Simulation summary

Q: What does r2SCAN meta-GGA give for CsYO2 [P63/mmc]?
A: The static k value is 16.3.

Q: What does r2SCAN meta-GGA give for CrB-type NiB?
A: The volume is 7.9 Å³ per atom.
When it is measured, the volume is 8.02 Å³/atom (diffraction).

Q: What does r2SCAN+rVV10 give for CrSI [Pmmn]?
A: The conduction-band density of states effective mass is 2.60 m_e, the effective electron mass m_n* in the direction of lowest mass is 0.28 m_e, the electron effective mass in the heaviest direction is 24.29 m_e, the energy separation to the next conduction band at the CBM is 0.03 eV, the DOS effective mass m_d* for holes is 1.37 m_e and the lowest hole effective mass in any crystal direction is 0.75 m_e.

Q: What does r2SCAN meta-GGA give for Lu2Rh3Ge [R-3m]?
A: The ΔE_f is -0.95 eV atom⁻¹.

Task: estimate the DFT (PBEsol) result for MgIrPtAl [F-43m].
Answer: magnetic moment 0.00 Bohr magnetons per atom

Task: estimate the DFT (PBEsol) result for KYPt2As2 [P63/mmc].
Answer: logarithmically averaged phonon energy ħω_log 8.1 meV, London magnetic penetration depth of the defect-free crystal 65 nm, intrinsic coherence length ξ_0 60 nm, superconducting gap variation over the Fermi surface 51 % and λ⟨ω²⟩ 119 meV²

Task: estimate the r2SCAN, averaged at 300 K result for Mg2SnO4 [R3m].
Answer: average hole effective mass 3.51 m_e

Task: estimate the r2SCAN meta-GGA result for half-Heusler NiZnSb.
Answer: volume 17.0 Å³ per atom

Task: estimate the r2SCAN meta-GGA result for Li2US3 [C2/m] (remark: the magnetic order is undecided).
Answer: magnetic moment 0.33 Bohr magnetons per atom

Task: estimate the r2SCAN+rVV10 result for Ta2O4ICl [Amm2] (remark: without LO-TO splitting).
Answer: highest phonon wavenumber at q = 0 (without LO–TO splitting) 842 cm⁻¹

Q: What does the Bethe-Salpeter equation (on r2SCAN's bands, from G0W0's gap) give for BaGa2As2O7 [R-3] (gap: G0W0)?
A: The calculated first bright exciton energy (based on the G0W0 gap) is 5.53 eV.

Q: What does r2SCAN meta-GGA give for KLiS [P4/nmm] (temperature: 300, doping: 19)?
A: The N_v*K* for 10¹⁹ holes/cm³ at T = 300 K is 4.0, the power factor S²σ at optimal hole doping at 300 K for a relaxation time of 10 fs is 18.9 μW/(cm K²), the (S²σ)_max for hole doping along the highest-PF axis (CRTA, τ = 10 fs, T = 300 K) is 27.5 μW/(cm K²) and the best-to-worst-axis S²σ ratio at 300 K, at the hole concentration that maximizes the best-axis S²σ is 13.8.

Task: estimate the vdW-DF3-opt2 result for RbIrP [P4/nmm].
Answer: ΔE_f -0.52 eV atom⁻¹

Q: What does r2SCAN meta-GGA give for Ac2Cu2Se [R-3m]?
A: The volume is 26.9 Å³ per atom.

Task: estimate the r2SCAN meta-GGA result for CsHIF7 [P-1].
Answer: ΔE_f -2.02 eV atom⁻¹

Q: What does r2SCAN meta-GGA give for BaSrTi2O6 [P63/mmc]?
A: The ρ_calc is 5.27 g/cm3 and the crystal binding energy relative to isolated atoms is 6.38 eV atom⁻¹.

Q: What does r2SCAN meta-GGA give for NbFeRh2 [P4/mmm]?
A: The E_compound − E_competing phases is 67 meV per atom.

Q: What does r2SCAN meta-GGA give for Li15Cu8Si8 [F-43m]?
A: The optical transmission window width above the lowest-energy plasmon is 0.50 eV, the bandwidth of hyperbolic dispersion is 0.00 eV, the CIELAB chroma is 87, the L* value is 90, the CIELAB a* is -9 and the CIE b* is 86.

Task: estimate the r2SCAN+rVV10 result for K2PdP2 [Cmcm].
Answer: volume 25.7 Å³ per atom
Experiment gives it a volume of 26.05 Å³/atom (diffraction).

Q: What does r2SCAN meta-GGA give for HgTe2O5 [P21/c]?
A: The high-frequency dielectric constant ε_∞ is 4.48.

Task: estimate the HSE06 hybrid DFT result for Sr3GaN3 [P63/m].
Answer: magnetic moment 0.00 Bohr magnetons per atom

Q: What does r2SCAN+D4 give for WMo2Se6 [P3m1]?
A: The conduction-band density of states effective mass is 2.96 m_e, the minimum energy separation to the next conduction band for states near the CBM is 0.00 eV, the effective electron mass m_n* in the direction of lowest mass is 0.68 m_e, the electron effective mass in the heaviest direction is 1.06 m_e, the energy separation to the next conduction band at the CBM is 0.44 eV and the DOS effective mass m_d* for holes is 0.99 m_e.

Q: What does DFT-LDA give for MgH3SCl3 [R3m]?
A: The inverse absorption coefficient α⁻¹ at 30.4 nm from time-dependent density functional theory is 323.6 nm, the inverse absorption coefficient α⁻¹ at 58.4 nm from time-dependent density functional theory is 12.2 nm, the R(30.4 nm) from TDDFT is 0.28 %, the R(58.4 nm) from TDDFT is 9.4 % and the absorption length ratio L_abs(30.4 nm)/L_abs(58.4 nm) is 26.6.

Task: estimate the r2SCAN+rVV10 result for La2Ru2I [P63/mmc].
Answer: transport spin polarization (negative if minority spins dominate) -22 %, r.m.s. velocity on the Fermi surface 3.56 10⁵ m/s, lowest plasma frequency ω_p along any direction 0.54 eV, electron mean free path–resistivity product λρ_0 57.3 10⁻¹⁶ Ω m², resistivity × electron MFP, best axis 39.9 10⁻¹⁶ Ω m² and (ρλ)_max (worst axis) 431.7 10⁻¹⁶ Ω m²